First-principles data

With PET-OMat-S (machine-learned potential), we obtain for orthorhombic Pb$_2$FeNbO$_6$ (Pmm2) a bulk modulus B$_0$ of 55 GPa. With GGA-PBEsol, we obtain for trigonal HfSSe (P3m1) (remark: doubtful: it includes the strain energy of another functional's geometry) a formation enthalpy of -1.53 eV per atom. In the lab, BN (hexagonal layered, P63/mmc) shows a smallest direct gap of 6.36 eV (film, 300 K, photocurrent excitation spectroscopy). With GW (G₀W₀@PBE), we obtain for w-BN (P6$_3$mc) (-3% [11$\bar{2}$0] uniaxial strain, lateral dimensions fixed) a theoretical minimum direct energy gap of 10.18 eV. Experimentally, ZnSiO3 (phase not stated) has a formation enthalpy of -1262 kJ/mol. With WC, we obtain for rhombohedral ZnSiO$_3$ (R32) a formation enthalpy of -2.19 eV per atom. Calculations on tetragonal Sc$_2$CH$_2$ (I$\bar{4}$m2) with GGA-PBEsol yield a formation enthalpy of -0.24 eV per atom. When SiO2 (P41212) is measured, the electronic permittivity is 2.202 (along c). Calculations on α-cristobalite SiO2 (P41212) with GGA-PBE yield a lowest optical phonon frequency at Γ (imaginary shown as negative) of 38.90 cm-1 and a mean clamped-ion dielectric constant of 2.220. With GGA-PBE, we obtain for CdZnO2 (Cm) (+1% uniaxial strain along [010], other dimensions held) (remark: doubtful: the gap is so narrow that the bands may be crossed or inverted) a theoretical minimum direct energy gap of 0.026 eV. With GGA-PBEsol, we obtain for InGaAl2P4 (R3m) (-1.5% uniaxial strain along [0001]) (remark: doubtful) an effective mass of electrons of 0.16 m0. Experiment gives unstrained GeZrO4 (I41/a) a volume of 10.41 Å³/atom (diffraction). Calculations on monoclinic GeZrO$_4$ (P2$_1$/m) ([010] axis strained uniaxially by +2%) with GGA-PBE yield a volume of 12.2 Å3/atom. With HSE, we obtain for monoclinic CaNiSi$_2$O$_6$ (C2/c) ([001] axis strained uniaxially by +2%) a highest spin magnetic moment among all atomic sites of 1.757 μ_B. Calculations on a sheet of Sn3S4Se2 (+1.5% uniaxial strain in its plane, at right angles to a shortest lattice vector, other dimensions held) with PBE+D3(BJ) yield an ionisation energy of 6.13 eV. With EAM (force field), we obtain for Fe3PtNi3 (R3m) (+1.2% biaxial strain in the (0001) plane) a volume of 11.9 Å3/atom.